Calculated properties

Q: What does PBEsol give for GeSi6C7 (space group R3m) (on the lattice of SnSi6C7)?
A: The calculated direct gap Eg,dir is 2.984 eV.

Task: estimate the PBE+D3 result for ordered Ba0.5Ca0.5F2 (space group R-3m).
Answer: calculated direct gap Eg,dir 6.785 eV

Task: estimate the PBE0 result for Sn3SeTe2 (space group P-3m1) (remark: doubtful: the step to a band edge, which was taken from another method's bands, may not hold here).
Answer: calculated direct gap Eg,dir 0.285 eV

Task: estimate the HSE06@PBE result for Mg5Cd3S8 (space group P-4) (-0.5% uniaxial strain along [100]).
Answer: calculated direct gap Eg,dir 3.469 eV

Q: What does GW (G0W0@PBE) give for Ga2AlP2As (space group P3m1)?
A: The calculated direct gap Eg,dir is 1.706 eV.

Q: What does HSE06@PBE give for Cs4CdPb3Br12 (space group Im-3m) (-1.2% (001) biaxial strain)?
A: The calculated direct gap Eg,dir is 2.871 eV.

As measured, GeO2 (P3121) has a band gap of 6.6 eV (hexagonal, quartz type).
Task: estimate the mBJ result for α-quartz GeO2 (space group P3121).
Answer: calculated direct gap Eg,dir 5.729 eV

Task: estimate the LDA result for Ge2SbAlTe5 (space group P3m1) (+2% (0001) biaxial strain) (remark: doubtful: the gap is so narrow that the bands may be crossed or inverted).
Answer: calculated direct gap Eg,dir 0.368 eV

Experimentally, Al0.5Ga1.5O3 (alloy, monoclinic beta, C2/m) has a band gap of 5.15 eV (film, XPS energy loss onset).
Task: estimate the GW (G0W0@PBE) result for ordered Al0.5Ga1.5O3 (space group Cm) (+2% (010) biaxial strain).
Answer: calculated direct gap Eg,dir 4.553 eV

Task: estimate the LDA (VWN) result for Ga4TeSeS2 (space group P3m1).
Answer: calculated direct gap Eg,dir 0.200 eV

In experiments on TiO2 (Pbca), the band gap is 3.0 eV (brookite).
Q: What does HSE03 give for brookite titanium dioxide?
A: The calculated direct gap Eg,dir is 3.507 eV.

When BN (hexagonal (h-BN), P63/mmc) is measured, the smallest direct gap is 6.4 eV (film, 300 K, photocurrent spectroscopy).
Q: What does PBE0@PBE give for w-BN (space group P63mc) (-1% uniaxial strain along [0001])?
A: The calculated direct gap Eg,dir is 10.69 eV.

Q: What does PBE give for HfPtSe4 (space group P2/m) (remark: doubtful: the gap is so narrow that the bands may be crossed or inverted)?
A: The calculated direct gap Eg,dir is 0.572 eV.

Task: estimate the AM05 result for SrMg2N2 (space group P4mm) (-1% uniaxial strain along [100]).
Answer: calculated direct gap Eg,dir 1.403 eV

Q: What does LAK give for YAlN2 (space group P4/mmm)?
A: The calculated direct gap Eg,dir is 0.930 eV.

In the lab, unstrained GaN (zincblende, F-43m) shows a band gap of 3.3 eV (0 K).
Task: estimate the HSE06@PBE result for zinc-blende GaN (space group F-43m) (-0.75% biaxial strain in the (001) plane).
Answer: calculated direct gap Eg,dir 2.784 eV